DFT results

| crystal | space group | case | method | remark | electron affinity χ [eV] | experiment |
|---|---|---|---|---|---|---|
| (0 0 1) rock-salt RbCl surface | Fm-3m | d_slab = 10.0 Å | MS2 | - | 0.9 | RbCl (Fm-3m): electron affinity 0.5 eV (film, photoelectric yield with synchrotron radiation) |
| MoSTe | - | 2D form | HSE06 hybrid DFT | doubtful | 4.6 | - |
| In2SeS | R3m | 2D form, 2-layer | DFT-LDA | doubtful | 5.2 | - |
| (11-20) GaAlSb2 surface | R3m | d_slab = 6.6 Å | HSE06 hybrid DFT | - | 4.6 | - |
| ScSbSeTe2 | R3m | 2D form, 1 ML | DFT-LDA | doubtful | 4.3 | - |
| rock-salt CdS | Fm-3m | (001) surface, 10.8 Å film | LAK | - | 4.3 | CdS (P63mc): electron affinity 4.8 eV (single crystal, photoemission) |
| Cs2GeCl6 | - | thin (111)-oriented layer, ~11 Å thick, outermost Cs replaced by Cu | DFT (PBEsol) | - | 6.5 | - |
| (1 1 0) zinc-blende MgSe surface | F-43m | d_slab = 6.3 Å | PBE+D3(BJ)+SOC | - | 3.3 | - |
| (0 0 1) Li4NH surface | I41/a | d_slab = 7.4 Å | DFT (PBEsol) | - | 1.5 | - |
| (0 0 1) HAlO2 surface | Pa-3 | d_slab = 7.1 Å | HSE06@PBE | - | 2.4 | - |
| BiSbTe3 | - | neutral Te monovacancy (V_Te) (next to 1 Bi and 2 Sb) in a sheet, simulation box of 20 atoms | DFT (PBEsol) | doubtful | 4.4 | - |
| Sb2S3 | C2/m | 2D form, 2-layer | HSE06@PBE | - | 4.6 | - |
| (0 1 0) CuGaSeTe surface | Cc | d_slab = 8.3 Å | DFT (PBE) | - | 4.0 | - |
| SnGeO4 | Cmmm | (100) surface, 6.5 Å film | DFT (PBEsol) | - | 7.0 | - |
| (0 1 0) Ga2Al3P2As3 surface | Cm | d_slab = 7.9 Å | DFT-LDA | - | 4.3 | - |
| GeSi2 | Imm2 | (010) surface, 5.9 Å film, hydrogen-capped | PBE+rVV10L | - | 3.4 | - |
| corundum-type In2O3 | R-3c | (0001) surface, 9.7 Å film | PW91 | - | 5.1 | In2O3 (Ia-3): electron affinity 4.5 eV |
| SiSn | F-43m | (110) surface, 6.4 Å film, hydrogen-capped | HSE06@PBE | - | 3.1 | - |
| (0 1 0) MgCd3O4 surface | Amm2 | d_slab = 13.0 Å | optB88-vdW | - | 5.2 | - |
| (11-20) MgCdSe2 surface | R-3m | d_slab = 7.9 Å | DFT (PBE) | - | 4.4 | - |
| (10-10) AlVC2 surface | P63mc | d_slab = 5.7 Å | DFT (PBEsol) | - | 4.8 | - |
| (0 0 1) MgC2 surface | I4/mmm | d_slab = 11.2 Å | DFT-LDA | - | 4.8 | - |
| AlBN2 | - | 2D form | HSE06 hybrid DFT | - | 1.7 | - |
| 3R-MoS2 | R3m | 2D form, 4-layer | DFT-LDA | doubtful | 4.5 | MoS2 (P63/mmc): electron affinity 4 eV |